Simulation summary

mu-yttrium borate [C2/c]
functional: an estimate of Ce³⁺'s light (PBEsol ΔSCF and a learned potential's force constants)
predicted Stokes shift ΔS of the Ce³⁺ activator: 0.13 eV
estimated PL linewidth of each Ce(III) doublet component at T = 300 K: 149 meV